Calculated properties

compound  symmetry  system  theory  result  measured
PdNi3  Pmmm  -  GGA-PBE  density of states within about 0.2 eV of the Fermi level 1.690 states/eV per atom; mean Fermi velocity 2.138 10⁵ m/s; spin polarisation near the Fermi level -80.78 %; largest spin moment on one atom 0.731 μB; Drude plasma energy (mean over directions) 6.074 eV; resistivity times mean free path, ρλ (mean over directions) 5.502 10⁻¹⁶ Ω m²  -
Ni2TlS2  #139  -  GGA-PBEsol  lattice constant a 3.716 Å; lattice constant c 12.53 Å; density 7.408 g/cm³; mean distance to the nearest neighbour 2.425 Å  a = 3.792, c = 12.77 Å (diffraction)
B3Al2P3As2  #44  -  r²SCAN  formation energy -0.23 eV/atom  -
SrCaRu2O6  Imm2  +1% uniaxial strain along [100]  GGA-PBEsol  density of states within about 0.2 eV of the Fermi level 0.559 states/eV per atom; spin polarisation near the Fermi level -22.02 %; largest spin moment on one atom 1.213 μB; energy relative to the unstrained cell 0.631 meV/atom; uniaxial stress, positive in tension 1.849 GPa  -